Calculated properties

A Va_{Hg}^0 center (site 1 of 3) in ordered Cd0.5Hg0.5S0.5Te0.5 in P3m1 (36-atom cell) was studied in PBEsol, where its computed gap between filled and empty levels equals 0.000 eV. A Pb_{Sn} center in rock salt SnSe in Fm-3m (1 in 16) was studied in r2SCAN, where its substitution energy equals -0.51 eV. Within WC, a Bi_{Sn} center (5-fold site) in LaNiAuSn2 in Cmme (1 in 12) is found to have a density of states within about 0.4 eV of the Fermi level of 0.425 states/eV per atom. A N_{i}^0 center in Ba4SrIn6 in P-6m2 (33-atom cell) was studied in rMS-RPBEl, where its density of states within about 0.4 eV of the Fermi level equals 0.625 states/eV per atom. Within PBEsol, a (110)-oriented RhPd8 surface in I4/mmm (17.4 Å film) is found to have a work function of 5.19 eV. chalcopyrite CuInS2 was studied in PBE0-1/3, where its volume equals 21.4 Å³/atom. In the lab, it shows a volume of 21.20 Å³/atom (diffraction). Within WC, AgNi2GaF8 in Cmmm is found to have a mean electron effective mass of 1.50 m_e. A Pt_{Si} center (site 1 of 2) in SiO2 in P-1 (1 in 12) was studied in MS0, where its net spin moment of the cell equals 1.999 μB and its largest spin moment on one atom equals 0.915 μB. Within HSE06+D3(BJ), a Si_{C} center in Y2CI2 in R-3m (1 in 7) is found to have a substitution energy of -0.10 eV. Within PET-OMat-S (machine-learned potential), MnFeGa in I4mm is found to have a shear modulus (Hill average) of 86.70 GPa, a Young's modulus (Hill average) of 211.1 GPa, an elastic constant C11 of 240.7 GPa, an elastic constant C12 of 5.85 GPa, an elastic constant C13 of 111.9 GPa and an elastic constant C33 of 200.8 GPa. Ga3AlSe3S in P3m1 was studied in DD-RSH-CAM, where its computed widest gap near the Fermi level equals 2.178 eV and its computed gap between filled and empty levels equals 2.178 eV. a (11-20)-oriented Be2Zn3Se5 surface in R3m (7.7 Å film) was studied in PBEsol, where its computed smallest direct gap equals 2.372 eV. A (10-10) thin film of Mg6MnGa2 (about 14 Å thick (on the ordered crystal's own axes), with Al for the outermost Ga) was studied in HSE06 (remark: doubtful), where its work function equals 3.91 eV. The (11-20) surface of Zr3O in P6322 (5.6 Å film) was studied in r2SCAN, where its mean distance to the nearest neighbour equals 2.271 Å, its distance between the film's outermost nuclei equals 4.381 Å and its shortest distance between two atoms equals 2.102 Å. Within rVV10, a (10-10)-oriented UAu2 surface in P6/mmm (8.3 Å film) (remark: not the ground state) is found to have a work function of 4.98 eV. YPd6Al in P4/mmm was studied in r²SCAN+D3(BJ), where its density of states within about 0.4 eV of the Fermi level equals 0.610 states/eV per atom. A Va_{Cu}^0 center (site 6 of 8) in RuCu8Al3 in P3m1 (36-atom cell) was studied in HSE06, where its density of states within about 0.4 eV of the Fermi level equals 0.296 states/eV per atom. The (010) surface of Sc2Te3 in P21/m (6.1 Å film) was studied in LDA (remark: doubtful: it includes the strain energy of another functional's geometry), where its surface energy equals 0.76 J/m2. a (001)-oriented BiInS3 surface in Pnma (13.0 Å film) was studied in SG4, where its electron affinity equals 4.02 eV. Within PBEsol, ordered Mg0.75Zn0.25S0.5Se0.5 in Pm is found to have a formation energy of -1.15 eV/atom. Within r²SCAN+D4, a (010)-oriented Mg2AgInS4 surface in Cm (8.1 Å film) is found to have a computed smallest direct gap of 1.930 eV. MgTl2SiTe3Se in Cm was studied in r2SCAN, where its mean distance from Te to its 2 nearest neighbours equals 2.683 Å and its mean distance from Se to its 2 nearest neighbours equals 2.441 Å. Within r2SCAN, a (001)-oriented RbSb2Se4 surface in P-1 (9.3 Å film) is found to have a computed smallest direct gap of 1.984 eV. Within HSE06, a (100)-oriented TiVW surface in P4/nmm (6.2 Å film) is found to have a density of states within about 0.2 eV of the Fermi level of 0.790 states/eV per atom.